The (11-20) surface of GdGa2 (P6/mmm) (8.4 Å film) was studied in HSE06, where its calculated bandgap equals 0.0 eV.
A (11-20) thin film of PtPdNi2 (about 8 Å thick, with Zn for the outermost Pd) was studied in HSE06, where its calculated bandgap equals 0.0 eV.
The (010) facet of orthorhombic MgCd2Hg2Te5 (#44) (9.2 Å film) was studied in HISS, where its calculated bandgap equals 2.1 eV.
The (100) surface of CaAgAsO4 (I-4) (13.9 Å film) was studied in HSE06, where its calculated bandgap equals 3.3 eV.
In the lab, Cr (Im-3m) shows a band gap of 0 eV (a metal, no gap). α-chromium was studied in PBEsol+SOC, where its calculated bandgap equals 0.0 eV.
monoclinic LiScI4 (#12) was studied in MS2, where its calculated bandgap equals 1.9 eV.
Within HISS, the (001) facet of cubic CaTiF6 (calcium hexafluorotitanate) (#225) (8.2 Å film) is found to have a calculated bandgap of 8.2 eV.
Within HSE12s, monoclinic CaLaAgTe3 (#11) is found to have a calculated bandgap of 1.1 eV.
Within r2SCAN+D3(BJ), the (11-20) facet of hexagonal Ta3VN4 (#187) (5.8 Å film) is found to have a calculated bandgap of 0.0 eV.
Within HSEsol, the (11-20) facet of rhombohedral Cd3Zn2S2Se3 (#160) (4.1 Å film) is found to have a calculated bandgap of 3.1 eV.
Within r2SCAN, the (11-20) facet of trigonal InAuSb2 (#156) (8.6 Å film) is found to have a calculated bandgap of 0.0 eV.
rhombohedral Mn5Te6 (#148) was studied in TM, where its calculated bandgap equals 0.0 eV.
Within LDA, the (010) facet of monoclinic InAl3As3Sb (#8) (10.4 Å film) is found to have a calculated bandgap of 0.8 eV.
Measurements on bulk Li2O (Fm-3m) find an optical gap of 6.6 eV (optical absorption). The (311) facet of cubic Li2O (lithium oxide) (#225) (13.8 Å film) was studied in HISS, where its calculated bandgap equals 4.6 eV.
Within HSE06, orthorhombic Al3In2P3Sb2 (#44) is found to have a calculated bandgap of 1.5 eV.
The (100) surface of IrPt3 (P4/nmm) (6.9 Å film) was studied in PBEsol, where its calculated bandgap equals 0.0 eV.
Within HSE06, the (100) surface of MgY2Se3 (I4/mmm) (7.9 Å film) is found to have a calculated bandgap of 0.0 eV.
A 2D slab of orthorhombic Sn5Ge3O8 (#25) (1 layer) was studied in HSE06, where its calculated bandgap equals 1.9 eV.
monoclinic Sc8Se6Te3S3 (#10) was studied in HLE17, where its calculated bandgap equals 1.0 eV.
Within PBEsol, tetragonal Co4Pt4Ni (#139) is found to have a calculated bandgap of 0.0 eV.
Within HSE12, orthorhombic Ir5Cu2 (#71) is found to have a calculated bandgap of 0.0 eV.
The (10-11) facet of rhombohedral RhPt2Sn4 (#166) (7.2 Å film) was studied in PBEsol, where its calculated bandgap equals 0.0 eV.
The (100) surface of CuGa2AsTe2 (I-4m2) (4.2 Å film) was studied in r2SCAN, where its calculated bandgap equals 0.5 eV.
Within optPBE-vdW, orthorhombic Pd4Au (#71) is found to have a calculated bandgap of 0.0 eV.
The (11-20) surface of CaLaPTe (R3m) (15.1 Å film) was studied in HSE06, where its calculated bandgap equals 1.3 eV.
Within HSE06, Mg4Se3S (P-43m) is found to have a calculated bandgap of 3.7 eV.
Ti8Ta (I4/mmm) was studied in HSE06, where its calculated bandgap equals 0.0 eV.
Within HISS, the (001) facet of monoclinic Ni3Ge4 (#12) (9.3 Å film) is found to have a calculated bandgap of 0.0 eV.
Within HSE12, the (010) facet of monoclinic KCl2 (#12) (8.6 Å film) is found to have a calculated bandgap of 4.0 eV.
Within LDA, the (010) facet of monoclinic Rh4NiZn (#12) (7.9 Å film) is found to have a calculated bandgap of 0.0 eV.
cubic YAuAgIn (#216) was studied in HSE06, where its calculated bandgap equals 0.0 eV.
Within HSE06, the (001) facet of monoclinic Cu2HfSSe2 (#12) (19.9 Å film) is found to have a calculated bandgap of 1.4 eV.